{"compound": "Cu2Rb3Cl9", "space_group": "R-3c, #167", "method": "DFT-r2SCAN", "energy of formation [eV/atom]": -1.31}
{"compound": "VGaFe2O6", "space_group": "Pna21, #33", "method": "r2SCAN+U", "energy of formation [eV/atom]": -2.02}
{"compound": "Cr3S4", "space_group": "Cmcm", "method": "DFT-r2SCAN", "energy of formation [eV/atom]": -0.91, "experiment": "Cr3S4 (brezinaite, C2/m): formation enthalpy -599.2 kJ/mol, or -0.8872 eV/atom (298.15 K)"}
{"compound": "LaGeO6P", "space_group": "P21/c, #14", "method": "r2SCAN+rVV10", "energy of formation [eV/atom]": -2.70}
{"compound": "ErH2(BH4)", "space_group": "P-1", "method": "r2SCAN+rVV10", "energy of formation [eV/atom]": -0.42}
{"compound": "V(PO4)F", "space_group": "C2/c", "method": "DFT-HSE06", "energy of formation [eV/atom]": -2.56}
{"compound": "Al2MoTi3", "space_group": "Cmmm, #65", "method": "DFT-r2SCAN", "energy of formation [eV/atom]": -0.41}
{"compound": "RbF", "space_group": "Cmcm", "method": "DFT-r2SCAN", "energy of formation [eV/atom]": -2.82, "experiment": "RbF (Fm-3m): formation enthalpy -549.3 kJ/mol (298 K)"}
{"compound": "gamma-pentaniobium trisilicide", "method": "DFT-r2SCAN", "energy of formation [eV/atom]": -0.63, "experiment": "Nb5Si3 (I4/mcm): formation enthalpy -485.3 kJ/mol (298 K)"}
{"compound": "TiTeF8", "space_group": "P21", "method": "r2SCAN+rVV10", "energy of formation [eV/atom]": -2.95}
{"compound": "TaFe2Ca2N5", "space_group": "P-421m, #113", "method": "DFT-r2SCAN", "energy of formation [eV/atom]": -0.79}
{"compound": "CoBaO2", "space_group": "I-42d, #122", "method": "r2SCAN+U", "energy of formation [eV/atom]": -2.01}
{"compound": "SrNb2O5", "space_group": "P2/m", "method": "DFT-r2SCAN", "energy of formation [eV/atom]": -3.01}
{"compound": "indium orthovanadate", "space_group": "P-1, #2", "method": "DFT-r2SCAN", "energy of formation [eV/atom]": -2.23}
{"compound": "Bi4RhScBa3", "space_group": "Cm, #8", "method": "DFT-r2SCAN", "energy of formation [eV/atom]": -0.94}
{"compound": "Bi2SrO4", "space_group": "C2, #5", "method": "optB86b-vdW", "energy of formation [eV/atom]": -1.67}
{"compound": "Ti3Ni8Zn5", "space_group": "Pm-3m", "method": "DFT-r2SCAN", "energy of formation [eV/atom]": -0.35}
{"compound": "Au3Ag5Si2", "space_group": "Pmma, #51", "method": "DFT-r2SCAN", "energy of formation [eV/atom]": -0.03}
{"compound": "BaCo2Sn2N", "space_group": "I4/mmm", "method": "DFT-r2SCAN", "energy of formation [eV/atom]": -0.35}
{"compound": "SrAgAl", "space_group": "Pmma", "method": "DFT-r2SCAN", "energy of formation [eV/atom]": -0.28}
{"compound": "Co3B2", "space_group": "P21/c, #14", "method": "DFT-r2SCAN", "energy of formation [eV/atom]": -0.19}
{"compound": "TcCCl7", "space_group": "C2/m, #12", "method": "r2SCAN+rVV10", "energy of formation [eV/atom]": -0.70}
{"compound": "AgSiTe2", "space_group": "Pc", "method": "r2SCAN+rVV10", "energy of formation [eV/atom]": -0.08}
{"compound": "Ti4Cd3B6", "space_group": "P-6m2", "method": "DFT-r2SCAN", "energy of formation [eV/atom]": -0.79}
{"compound": "baria", "space_group": "F-43m, #216", "method": "DFT-r2SCAN", "energy of formation [eV/atom]": -2.66, "experiment": "BaO (Fm-3m): formation enthalpy -548 kJ/mol (quoted experimental value)"}
{"compound": "TaFe3Se5", "space_group": "Pc, #7", "method": "r2SCAN+rVV10", "energy of formation [eV/atom]": -0.49}
{"compound": "VCsS2", "space_group": "I4122, #98", "method": "r2SCAN+rVV10", "energy of formation [eV/atom]": -1.09}
{"compound": "InAg2SbO6", "space_group": "Ibca, #73", "method": "r2SCAN+rVV10", "energy of formation [eV/atom]": -1.06}
{"compound": "In5AlO4", "space_group": "P-1", "method": "DFT-r2SCAN", "energy of formation [eV/atom]": -1.57}
{"compound": "Ti2CoTe5", "space_group": "P-3m1, #164", "method": "r2SCAN+rVV10", "energy of formation [eV/atom]": -0.63}
{"compound": "GaTi6Ge", "space_group": "Fm-3m, #225", "method": "DFT-r2SCAN", "energy of formation [eV/atom]": -0.37}
{"compound": "SnHgLi2Te4", "space_group": "Pmn21, #31", "method": "r2SCAN+rVV10", "energy of formation [eV/atom]": -0.55}